Formula & Space group & Case & Functional & Result & experiment \\
\hline
AgInF$_{4}$ & No. 166 & - & DFT-r2SCAN & incompressibility 85 GPa & - \\
Rb$_{3}$AgO & No. 221 & (100) surface & DFT-r2SCAN & γ$_{surf}$ 0.20 J m⁻² & - \\
Ag$_{4}$Se & No. 14 & - & r²SCAN+rVV10 & V/N 18.4 Å³/atom & - \\
V$_{2}$O$_{5}$ & No. 62 & - & r²SCAN+rVV10 & V/N 12.4 Å³/atom & V2O5 (Pmmn): volume 12.80 Å³/atom (292 K, diffraction) \\
YBeO$_{2}$F & No. 62 & - & DFT-r2SCAN & enthalpy of formation -3.36 eV per atom & - \\
AlV2O4 & C2/m & - & r²SCAN+U & maximum magnetic moment on an individual atom 1.85 μB; spontaneous magnetization 0.00 T; abs(P(E$_{F}$)) 100 %; E(lowest non-FM order) − E(FM) -196 meV per magnetic atom & - \\
Sr2CaH6 & Pnma & - & DFT-r2SCAN & V/N 13.8 Å³/atom & - \\
SbB2O2F5 & P-1 & - & DFT-HSE06 & calculated VBM–CBM gap 6.56 eV & - \\
Ti$_{7}$Ge & No. 225 & - & DFT-r2SCAN & total magnetic moment per atom 0.00 Bohr magnetons per atom & - \\
cubic ZrOS & - & - & r²SCAN+rVV10 & total magnetic moment per atom 0.00 Bohr magnetons per atom & - \\
K2LiIrH6 & Fm-3m & - & DFT-HSE06 & calculated smallest direct band-gap energy E$_{g}$,dir 3.91 eV; calculated fundamental gap including spin–orbit effects 3.55 eV & - \\
OsSb$_{2}$O$_{7}$ & No. 14 & - & r²SCAN+rVV10 & enthalpy of formation -1.37 eV per atom & - \\
BaTeO$_{2}$(SO$_{4}$) & No. 4 & - & DFT-r2SCAN & density 4.74 g/cm^3; energy above the convex hull of competing phases 41 meV/atom; cohesive energy (E$_{coh}$) 4.65 eV per atom & - \\
La3MoAs5 & Pbam & - & r²SCAN+rVV10 & V/N 24.7 Å³/atom & - \\
AsF5MnSr3 & P63mc, hexagonal & - & DFT-HSE06 & V/N 18.6 Å³/atom & - \\
KAl$_{2}$Bi & No. 63 & without spin polarization & DFT-r2SCAN & enthalpy of formation -0.11 eV per atom & - \\